Simulation summary

1. tin oxide (SnO) (space group Cmc2₁, orthorhombic): DFT-LDA (remark: doubtful: it relaxed to a cell whose proportions differ from the given one's by over 8%) mean atomic volume 16 Å3/atom [measured: volume 19.88 Å³/atom (diffraction)]
2. intermetallic CoMo (space group Pm3̄m, cubic): GGA-PBEsol (remark: not the ground state) mean atomic volume 13 Å3/atom
3. InBNAs (space group P6̄m2, hexagonal): r²SCAN+D3(BJ) mean atomic volume 19 Å3/atom
4. strontium calcium ruthenium oxide (SrCaRu₂O₆) (space group Imm2, orthorhombic), +1% [100] uniaxial strain: GGA-PBEsol mean atomic volume 12 Å3/atom
5. Pt3Ag (space group Cmmm): PET-OMat-S (machine-learned potential) mean atomic volume 16 Å3/atom [measured: Pt3Ag (Pm-3m): volume 14.83 Å³/atom (diffraction)]
6. Hg₄SSe₂Te (space group Amm2, orthorhombic): PET-OMAD-S (machine-learned potential) mean atomic volume 29 Å3/atom
7. Hf2Ta3WC6 (space group Cm): GGA-PBE mean atomic volume 11 Å3/atom
8. NbMoSe₂Te₂ (space group P3m1, trigonal): rev-vdW-DF2 mean atomic volume 24 Å3/atom
9. zirconium titanium tin telluride (ZrTiSn₂Te₈) (space group P2/m, monoclinic), -0.8% (100) biaxial strain: DFT-LDA mean atomic volume 29 Å3/atom
10. cobalt nickel silicide (CoNi₃Si₈) (space group Cmmm, orthorhombic), +1.6% [010] uniaxial strain: r²SCAN mean atomic volume 13 Å3/atom
11. In₄GeO₈ (space group C2/m, monoclinic): GGA-PBEsol mean atomic volume 13 Å3/atom
12. Ga₂B₄N₃P₃ (space group Amm2, orthorhombic): PET-OMAD-S+D3(BJ) (machine-learned potential) mean atomic volume 13 Å3/atom
13. HfTaSi2O8 (space group C2/m): r²SCAN+D3(BJ) mean atomic volume 12 Å3/atom
14. hafnium zirconium tin oxide (Hf₂ZrSnO₈) (space group I4̄2m, tetragonal): PET-MAD-S 1.6 (machine-learned potential) mean atomic volume 11 Å3/atom
15. V₆GeSi (space group Pm3̄, cubic): AM05 mean atomic volume 13 Å3/atom
16. NiAs-type NiTe (space group P6₃/mmc, hexagonal): r²SCAN mean atomic volume 18 Å3/atom [measured: volume 18.15 Å³/atom (diffraction)]
17. Ti₃C₂Ge MAX phase, +1.5% (0001) biaxial strain: GGA-PBEsol mean atomic volume 12 Å3/atom
18. tin silicide (Sn₇Si₃) (space group Imm2, orthorhombic), -1% (001) biaxial strain: PET-OMAD-S (machine-learned potential) mean atomic volume 24 Å3/atom
19. intermetallic Fe₄PtNi₅ (space group P2/m, monoclinic), -1.5% (100) biaxial strain: GGA-PBEsol mean atomic volume 11 Å3/atom
20. intermetallic Be₃MnAu₃Cd (space group R3, rhombohedral): GGA-PBEsol mean atomic volume 14 Å3/atom
21. TlVO3 (space group Pbcm): SevenNet-l3i5 (machine-learned potential) mean atomic volume 18 Å3/atom
22. copper gallium aluminum sulfide (Cu₂GaAlS₄) (space group I4̄, tetragonal), +1.5% (001) biaxial strain: vdW-DF2 mean atomic volume 21 Å3/atom
23. intermetallic Fe₆PtNi (space group P4/mmm, tetragonal), -0.75% [110] uniaxial strain: GGA-PBEsol mean atomic volume 12 Å3/atom
24. CuPt-ordered GaAlAs₂, -1.5% [11̄00] uniaxial strain: GGA-PBE mean atomic volume 24 Å3/atom
25. intermetallic Fe₄Ni (space group Fmmm, orthorhombic), -2% (001) biaxial strain: EAM (force field) mean atomic volume 11 Å3/atom
26. wurtzite InSb: GGA-PBE mean atomic volume 37 Å3/atom [measured: InSb (F-43m): volume 33.98 Å³/atom (diffraction)]
27. cubic double perovskite Sr₂AlSbO₆: PET-OMat-S (machine-learned potential) mean atomic volume 12 Å3/atom
28. spinel CoRh₂O₄: GGA-PBEsol mean atomic volume 11 Å3/atom
29. silver antimonide (Ag₃Sb) (space group Pm3̄m, cubic), pressurized to 10 GPa: PW91 mean atomic volume 18 Å3/atom [measured: Ag3Sb (Pmm2) at ambient pressure: volume 18.69 Å³/atom (diffraction)]
30. tin cadmium oxide (SnCdO₂) (space group P4mm, tetragonal): DFT-LDA mean atomic volume 16 Å3/atom
31. tantalum niobium vanadium nitride (Ta₂Nb₂VN₅) (space group Imm2, orthorhombic), pressurized to 6 GPa: PET-OMAD-S (machine-learned potential) mean atomic volume 10 Å3/atom
32. Hg2Zn2SeSTe2 (space group P3m1): CHGNet 0.3.0 (machine-learned potential) mean atomic volume 29 Å3/atom